Computed values

orthorhombic VOTe (Pmn21, #31)
functional: r2SCAN
net moment: 0.5 μB per atom

inverse Heusler Mn2NiSi
functional: r2SCAN
remark: not the ground state; doubtful
volume: 12 Å³ per atom

rock-salt AgF (Fm-3m), +1% biaxial strain in the (110) plane, other dimensions held
functional: r2SCAN
remark: doubtful
density of states within about 0.2 eV of the Fermi level: 0.086 states/eV per atom

PtNi3Si4 (Pm)
functional: SevenNet-l3i5 (machine-learned potential)
energy of formation: -0.6 eV per atom

wurtzite zinc selenide, (0001)-plane biaxial strain: +1%
functional: PBE
strain normal to the (0001) plane: -0.548 %

TiHf2C2N (P3m1)
functional: MACE-MPA-0 (machine-learned potential)
lowest optical phonon at the zone centre (negative if imaginary): 108.8 cm⁻¹

trigonal Zn2PCl (P3m1, #156)
functional: PBE+D3
energy of formation: -0.5 eV per atom

orthorhombic SnGe2C3 (Imm2, #44)
functional: PBEsol
theoretical smallest direct gap: 1.554 eV

HfCrN2 (P4/mmm)
functional: PBEsol
net moment: 0.7 μB per atom

CuZnO2 (P3m1)
functional: PBEsol
volume: 11 Å³ per atom

cubic BaSnO3 (Pm-3m)
functional: HSEsol
theoretical smallest direct gap: 2.425 eV
expt.: smallest direct gap = 3.1 eV (cubic perovskite, single crystal, optical transmission)

tetragonal La2AuCoSb4 (P-4m2, #115), (001)-plane biaxial strain: -0.75%
functional: PET-OMat-S (machine-learned potential)
volume: 26 Å³ per atom

zinc-blende aluminum phosphide (F-43m, #216)
functional: SCAN
volume: 20 Å³ per atom

monoclinic Fe3Co8Pd (P2/m, #10), (010)-plane biaxial strain: +1%
functional: EAM (force field)
volume: 12 Å³ per atom

orthorhombic Mg3B5C (Amm2, #38)
functional: PET-OMAD-S (machine-learned potential)
lowest optical phonon at the zone centre (negative if imaginary): 214.2 cm⁻¹

rhombohedral magnesium metagermanate (MgGeO3) (R-3, #148), cell parameters taken from MgSnO3
functional: PET-MAD-S 1.6+D3(BJ) (machine-learned potential)
bulk modulus: 94 GPa
expt.: unstrained MgGeO3 (ilmenite, R-3): bulk modulus = 187 GPa